## CsMnBr3 [P63/mmc]
r2SCAN+rVV10 results
lattice parameter a: 7.555 angstrom
length of lattice vector c: 6.385 angstrom
observed: a = 7.618 Å (CsNiCl3 type)

## rock-salt YbSe [Fm-3m]
BEEF-vdW results
elastic constant C33: 111 GPa
elastic constant C44: 27.3 GPa
elastic constant C66: 27.3 GPa

## rutile nickel(II) fluoride
PBEsol, at 300 K with vibrations, on the crystal relaxed again in that results
average volume per atom: 11 Å³/atom
observed: volume = 11.12 Å³/atom (diffraction)

## zinc-blende BP [F-43m]
BLYP results
average volume per atom: 12 Å³/atom
observed: volume = 11.68 Å³/atom (diffraction)

## triclinic thallium antimony sulfide
PBE+D3 results
calculated direct gap Eg^dir: 1.14 eV
observed: smallest direct gap = 1.69 eV (300 K, reflectivity)

## rock-salt BaO [Fm-3m], on the r2SCAN structure
HSE06 results
calculated direct gap Eg^dir: 3.32 eV
observed: smallest direct gap = 3.98 eV (NaCl type, single crystal, 2 K, direct gap at X point)

## spinel CoCr2O4 [Fd-3m]
vdW-DF-cx results
formation energy: -1.7 eV/atom
observed: formation enthalpy = -1430 kJ/mol, or -2.12 eV/atom (298 K, thermochemical tables)

## tetragonal hafnium germanate [#88]
r2SCAN results
elastic constant C66: 112 GPa

## Heusler Ni2VSn [Fm-3m]
rev-vdW-DF2 results
remark: in its own antiferromagnetic order
total magnetic moment per atom: 0.0 μB per atom

## orthorhombic dysprosium orthoferrite [#62]
PBE0 results
remark: in its own antiferromagnetic order; 4f moments left out
total magnetic moment per atom: 0.0 μB per atom

## srebrodolskite (dicalcium ferrite)
r2SCAN+D4 results
lattice parameter a: 5.415 angstrom
unit cell dimension b: 14.651 angstrom
length of lattice vector c: 5.560 angstrom
observed: a = 5.39, b = 14.68, c = 5.64 Å (diffraction, on the paper's own axes)

## beta-silver(I) molybdate
revPBE results
remark: without LO-TO splitting
highest-frequency Γ mode without LO–TO splitting: 830 cm⁻¹
observed: highest zone-centre phonon = 872 cm⁻¹ (powder, 295 K, micro-Raman)